Calculated properties

1. CoLa$_{2}$SrBaTe$_{2}$O$_{12}$ [R3, #146]: PBEsol+SOC maximum local spin moment 2.549 Bohr magnetons, largest orbital moment magnitude on any atom 0.160 Bohr magnetons
2. NaMnGe2O6 [C2/c]: GAM maximum local spin moment 3.814 Bohr magnetons; vs experimental value: ordered moment 1.92 μB (for Mn, 3 K, neutron powder diffraction)
3. MnSc$_{3}$Mg$_{2}$S$_{8}$ [R$\bar{3}$m, #166]: HSE maximum local spin moment 4.169 Bohr magnetons
4. Bi$_{2}$RuLiO$_{6}$ [R3, #146]: SCAN+rVV10 (remark: not the ground state) maximum local spin moment 1.933 Bohr magnetons
5. InRuBa$_{2}$O$_{6}$ [Fm$\bar{3}$m, #225]: GGA-PBEsol (remark: not the ground state) maximum local spin moment 1.616 Bohr magnetons
6. SnCr$_{2}$MnO$_{6}$ [R3, #146]: SOGGA maximum local spin moment 4.332 Bohr magnetons
7. FeBaO$_{6}$I (11$\bar{2}$0) surface [P312, #149], 7.9-Å-thick slab: r²SCAN+rVV10 (remark: not the ground state) maximum local spin moment 2.877 Bohr magnetons
8. cotunnite-type MnF2 [Pnma], (001) surface, 6.9 Å film: r²SCAN+rVV10 (remark: not the ground state) maximum local spin moment 4.412 Bohr magnetons
9. MnAg$_{3}$P$_{2}$O$_{8}$ [P$\bar{1}$, #2], neutral O self-interstitial, 42-atom host supercell: N12 maximum local spin moment 3.559 Bohr magnetons
10. bandylite (H$_{4}$CuBO$_{4}$Cl), neutral Cl on the Cu site, 44-atom host supercell: PBEsol+SOC maximum local spin moment 0.689 Bohr magnetons, largest orbital moment magnitude on any atom 0.122 Bohr magnetons
11. Si20C19Br [P3m1]: DFT-LDA (remark: doubtful) maximum local spin moment 0.000 Bohr magnetons
12. Fe2TlSnO6 [R3]: HSE maximum local spin moment 4.113 Bohr magnetons